formula & symmetry & system & functional & remark & result & measured \\
\hline
Pb$_2$HfTiO$_6$ & P4mm & -1.5% equibiaxial strain in (100) & PBEsol+U & - & mean electron mass 0.32 electron masses & - \\
cubic antiperovskite Mn$_3$ZnC & - & AFM, alternating (111) planes & GGA-PBEsol & - & density of states within about 0.4 eV of the Fermi level 0.951 states/eV per atom; largest spin moment on one atom 1.639 μB & Mn3ZnC (cubic, Pm-3m): ordered moment 1.6 μB (for Mn, ferromagnetic cubic phase, between 233 K and 380 K) \\
Co$_4$HfZrSi$_4$ & C2/m & +2% equibiaxial strain in (010) & r2SCAN meta-GGA & - & lattice constant a 10.48 Å; lattice constant b 3.654 Å; lattice constant c 7.566 Å; density 7.597 g/cm³; mean distance to the nearest neighbour 2.359 Å; shortest distance from Zr to its first shell of neighbours 2.889 Å & - \\
MgZnO$_2$ & R-3m & -1% equibiaxial strain in (0001) & PBE+D3(BJ) & - & calculated band gap 2.69 eV & Mg0.5Zn0.5O (alloy): band gap 4.5 eV (film, metastable solid solution) \\
SrCaRu$_2$O$_6$ & I-42m & - & SevenNet-l3i5 (machine-learned potential) & - & lowest optical phonon at the zone centre (negative if imaginary) -121.5 cm⁻¹ & - \\
LiMnGe$_2$O$_6$ & C222 & - & PBE+U & - & lattice constant a 5.723 Å; lattice constant b 10.58 Å; lattice constant c 5.023 Å & - \\
NiAl & R-3m & in the NiPt lattice & GGA-PBE & - & resistivity times mean free path, ρλ (in the basal plane) 8.878 10⁻¹⁶ Ω m²; resistivity times mean free path, ρλ (along c) 7.663 10⁻¹⁶ Ω m² & - \\
Cs$_2$SnBrI$_5$ & I4mm & - & MS2 & - & calculated band gap 0.48 eV & Cs2SnBrI5 (alloy, Fm-3m): optical gap 1.38 eV (film, UV-vis-NIR absorption edge) \\
Cu$_3$AsS$_3$ & R3c & - & GGA-PBE & doubtful: it includes the strain energy of another functional's geometry & energy of formation -0.14 eV per atom & Cu3AsS3 (phase not stated): formation enthalpy -163.9 kJ/mol (298 K, EMF) \\
W$_2$MoReSeS$_7$ & - & free-standing 2D crystal & GGA-PBEsol & - & lattice constant a 3.177 Å; lattice constant b 10.91 Å; mean distance to the nearest neighbour 2.398 Å; height between the outermost atoms 3.288 Å & - \\
ordered InTe0.25Se0.25S0.5 & - & 2D form, +2% uniaxial strain in its plane, at right angles to a shortest lattice vector & GGA-PBE & - & calculated smallest direct gap 1.235 eV & - \\
Ta$_4$NbHfC$_4$ & C2/m & in the Ta$_4$NbVC$_4$ lattice & GGA-PBE & - & density of states within about 0.2 eV of the Fermi level 0.297 states/eV per atom & - \\